Within RPBE, zinc-blende GaAs (F-43m) (+2% uniaxial strain along [110]) (remark: without LO-TO splitting) is found to have a highest zone-center phonon of 248 cm⁻¹. In experiments on unstrained GaAs (F-43m), the highest zone-centre phonon is 269.1 cm⁻¹ (polycrystal, 295 K, micro-Raman).